{"formula": "KNbSe2", "sg": "R3m", "xc": "the study of doping limits (r²SCAN+rVV10, against HSE06's band edges)", "CBM energy minus n-type Fermi-level pinning energy [eV]": 1.51, "lowest Fermi level attainable by p-type doping, referenced to the VBM [eV]": -2.03}
{"formula": "CuAu6Al2", "sg": "Fmmm, #69", "xc": "r2SCAN meta-GGA", "heat of formation [eV/atom]": -0.23}
{"formula": "Th2(CN2)N2", "sg": "P-3m1, #164", "xc": "HSE06 hybrid DFT", "magnetic moment [μ_B/atom]": 0.00}
{"formula": "LiMo2Al2B2", "sg": "Cmmm, #65", "xc": "r2SCAN meta-GGA", "mass per unit volume [g/cm³]": 5.40, "crystal binding energy relative to isolated atoms [eV/atom]": 5.02, "electronic DOS g(E_F) [per eV per atom]": 0.333}
{"formula": "NaTcO3", "sg": "P21/m, #11", "xc": "r2SCAN meta-GGA", "mass per unit volume [g/cm³]": 5.19, "decomposition energy (negative if stable) [meV/atom]": 28, "crystal binding energy relative to isolated atoms [eV/atom]": 4.92, "electronic DOS g(E_F) [per eV per atom]": 0.14}
{"formula": "SmCoGe2", "sg": "Immm, #71", "xc": "r2SCAN meta-GGA", "remark": "4f moments left out", "magnetic moment [μ_B/atom]": 0.00}
{"formula": "PbZr2GeO8", "sg": "I-42m, #121", "xc": "HSE06 hybrid DFT", "calculated energy gap [eV]": 2.63}
{"formula": "Pb3O4 (red lead)", "sg": "P21/c, #14", "xc": "r2SCAN meta-GGA", "magnetic moment [μ_B/atom]": 0.00}
{"formula": "1T-iridium ditelluride", "xc": "r²SCAN+rVV10", "cell volume per atom [Å^3/atom]": 24.4, "measured": "IrTe2 (C2): volume 23.77 Å³/atom (100 K, diffraction)"}
{"formula": "Ni2Ge (dinickel germanide)", "sg": "P4/nmm, #129", "xc": "r2SCAN meta-GGA", "G-modulus [GPa]": 22, "Young modulus [GPa]": 62}
{"formula": "Zr2TiN", "sg": "Immm, #71", "case": "(1 0 5) surface plane", "xc": "r2SCAN meta-GGA", "surface energy [J m-2]": 1.90}
{"formula": "CrSi2P4", "sg": "R3m, #160", "xc": "r2SCAN meta-GGA", "heat of formation [eV/atom]": -0.24}